* rhombohedral gallium monophosphide (No. 166): GGA-PBEsol computed direct band gap 1.148 eV [measured: GaP (F-43m): smallest direct gap = 2.78 eV (E0 end point of the alloy series)]
* tetragonal Pb2SSe (No. 123), under uniaxial strain of +3% in the [001] direction: HSE06@PBE computed direct band gap 0.513 eV [measured: unstrained PbS0.5Se0.5 (alloy, Fm-3m): band gap = 0.33 eV (300 K)]
* alpha-gallium sesquioxide (No. 167), +2% (0001) biaxial strain, out-of-plane dimension fixed: GGA-PBEsol (remark: without LO-TO splitting) highest-frequency Γ mode without LO–TO splitting 628 cm^-1 [measured: Ga2O3 (corundum, R-3c): highest zone-centre phonon = 686.7 cm⁻¹ (film, Raman scattering)]
* zinc aluminate spinel, biaxial ε∥ = -3%, (001) plane: GLLB-SC effective mass of electrons 0.40 mₑ
* tetragonal indium orthovanadate (No. 119): GGA-PBE mass density 4.851 g/cm³, average nearest-neighbour interatomic distance 1.924 angstrom, length of lattice vector a 3.701 angstrom, c lattice constant 11.48 angstrom, average distance from the In site to its 4 nearest neighbors 2.071 angstrom [measured: InVO4 (phase not stated): density = 4.61 g/cm³ (crystalline phase)]
* La2FeAlO6 (P4/mmm), at 10 GPa: GGA-PBEsol relative volume change -4.363 %
* orthorhombic WTi3O8 (No. 21), biaxial ε∥ = -1.5%, (010) plane: PW91 maximum site-projected spin moment 0.475 μ_B
* tetragonal Sr2ZrRuO6 (No. 87): MACE-MPA-0 (machine-learned potential) (remark: without LO-TO splitting) highest-frequency Γ mode without LO–TO splitting 720 cm^-1
* K2VNbO6 (P4/mmm): PET-OMat-S (machine-learned potential) B0 166 GPa
* orthorhombic Cd3HgS2Se2 (No. 25), biaxial ε∥ = -0.75%, (100) plane: GGA-PBEsol atomic volume 26.3 Å³/atom
* orthorhombic Cr3FeCo3B7 (No. 63): GGA-PBE total magnetic moment per atom 0.18 μ_B/atom
* CsNC (Amm2): r²SCAN atomic volume 25.6 Å³/atom
* monoclinic Li3Ag2MnF8 (No. 8): PBE+U total magnetic moment per atom 0.29 μ_B/atom
* trigonal Sn3Nb3C4Ge2 (No. 156): MACE-MPA-0 (machine-learned potential) (remark: doubtful: it includes the strain energy of another functional's geometry) E_form 0.44 eV per atom
* orthorhombic Rb2Ge2Cl3I3 (No. 47): GGA-PBE computed band gap 0.24 eV
* monoclinic BiSc3SeTe5 (No. 8): HSE06+D3(BJ)-ATM computed direct band gap 1.091 eV
* Ba4ZrO6 (R-3c): GGA-PBEsol length of lattice vector a 10.34 angstrom, c lattice constant 12.86 angstrom, mass density 6.168 g/cm³, average nearest-neighbour interatomic distance 2.357 angstrom
* hexagonal InGaO3 (No. 194): MACE-MPA-0+D3(BJ) (machine-learned potential) (remark: without LO-TO splitting) highest-frequency Γ mode without LO–TO splitting 632 cm^-1
* NaYO2 (R-3m): GGA-PBEsol atomic volume 13.7 Å³/atom [measured: NaYO2 (C2/c): volume = 13.62 Å³/atom (diffraction)]
* monoclinic RuNi3Si4 (No. 6): PET-OMat-S (machine-learned potential) shear modulus (VRH average) 89.53 GPa, isotropic Young's modulus in the Voigt–Reuss–Hill (VRH) scheme 230.2 GPa, Voigt-Reuss-Hill Poisson ratio ν_VRH 0.285, longitudinal sound speed in the polycrystalline material 6.801 km s⁻¹, aggregate shear-wave velocity VS 3.727 km s⁻¹, Debye temperature from elastic wave velocities 532.5 K
* triclinic MgCdZn2O4 (No. 1), ordering with P1 symmetry, 47% of pairs unlike: GGA-PBE atomic volume 13.4 Å³/atom
* TiVO4 (Cmmm), +1.5% biaxial strain in the (100) plane: PET-OMat-S (machine-learned potential) E_strained − E_unstrained 7.820 meV per atom, avg. in-plane stress (+ = tension) 7.695 GPa
* hcp elemental cadmium (No. 194): GGA-PBEsol atomic volume 21.1 Å³/atom [measured: volume = 21.59 Å³/atom (diffraction)]
* LiAgCl2 (P3m1): GGA-PBE ε(0) 5.9